First-principles data

Sc2AlN3 (Immm), (001)-oriented surface, 18.3 Å film by MACE-MPA-0 (machine-learned potential) → E_surf 2.4 J/m²
ordered InAs0.25P0.75 (P-43m) by DFT (PBE) → E_form -0.2 eV/atom
AgTiGe, (10-10) film, about 12 Å thick (on the ordered crystal's own axes), with Zn for the outermost Ag by WC → near-Fermi-level density of states (DOS, window half-width ≈ 0.2 eV) 0.677 states/eV per atom, spin polarization near the Fermi level -6.09 %, largest on-site spin moment 0.560 Bohr magnetons
BiSb5Se2Te7 (Cm) by r²SCAN+rVV10 (remark: doubtful: it includes the strain energy of another functional's geometry) → E_form -0.2 eV/atom
ordered Sn0.1Ge0.7Si0.2 (Cm), neutral Ge-on-Sn antisite, 40-atom cell, from the pure elements by DFT (PBEsol) → formation energy E_f -0.3 eV
BiTeI (P63mc) by DFT (r2SCAN) → calculated largest Eg near the Fermi energy 1.500 eV, calculated occupied-unoccupied gap 1.500 eV [measured: BiTeI (trigonal layered ambient-pressure phase, P3m1): band gap 0.38 eV]
K3NaTeSO8 (P3m1) by MACE-MPA-0 (machine-learned potential) → E_form -1.8 eV/atom
Na5ReO6 (C2/m), Mg on the Na site (site 1 of 3), 20% Mg by DFT (PBE) → calculated largest Eg near the Fermi energy 2.084 eV, calculated occupied-unoccupied gap 0.000 eV
ordered W0.5Mo0.5Te2 (P21/m) by optB88-vdW (remark: doubtful: it includes the strain energy of another functional's geometry) → E_form -0.1 eV/atom
Cd3GeS4 (R3m), In on the Ge site, 1 in 4 by PET-OMAD-S (machine-learned potential) → substitution energy -0.5 eV
cubic InN, (110)-oriented surface, 12.5 Å film by DFT (PBE) → IP 5.1 eV
ordered In0.4Ga0.2Al0.4As (R3m), (11-20)-oriented surface, 4.1 Å film by r²SCAN+rVV10 → IP 5.6 eV
Zn2NCl (P3m1) by PBE+D3(BJ) → bulk modulus B 49 GPa
ordered Cd0.25Hg0.75Te (Pm-3m) by DFT (PBEsol) (remark: doubtful: it includes the strain energy of another functional's geometry) → E_mix (ref. CdTe and HgTe, both Fm-3m) 1.015 meV atom⁻¹
ZrSe2, sheet by hybrid DFT (HSE06) → E_vac − E_CBM 5.0 eV
PdNi (R-3m), (11-20)-oriented surface, 8.1 Å film by DFT (PBE) → E_surf 1.7 J/m²
cubic SrSnO3 (Pm-3m) by PET-OMAD-S+D3(BJ) (machine-learned potential) → speed of sound (longitudinal, polycrystalline) 6.675 km s⁻¹, polycrystalline transverse sound velocity 3.860 km s⁻¹, Debye temperature from elastic constants 540.9 K
SnBiSbTe4 (R3m), neutral missing Te atom (next to 3 Sb), 28-atom cell, from the pure elements by DFT (LDA) (remark: doubtful: it includes the strain energy of another functional's geometry) → formation energy E_f 1.8 eV
SnSi5Ge6 (P3m1), Ga on the Si site (site 3 of 5), 1 in 15 by DFT (PBEsol) (remark: doubtful: it includes the strain energy of another functional's geometry) → substitution energy -0.2 eV
AgTe2Se (I4/mmm) by WC → near-Fermi-level density of states (DOS, window half-width ≈ 0.4 eV) 0.430 states/eV per atom
La2Si3N4O3 (P-421m), (100)-oriented surface, 3.9 Å film by HSE03 → IP 5.1 eV
HfS2, neutral missing S atom in a sheet, 36-atom cell by hybrid DFT (HSE06) (remark: doubtful: the step to a band edge, which was taken from another method's bands, may not hold here) → IP 4.9 eV
ordered Ga0.5Al0.5Sb0.5As0.5 (R3m), (11-20)-oriented surface, 8.3 Å film by DFT (r2SCAN) → E_vac − E_CBM 4.0 eV
VMoH (Cm), (010)-oriented surface, 6.3 Å film by AM05 → near-Fermi-level density of states (DOS, window half-width ≈ 0.2 eV) 0.689 states/eV per atom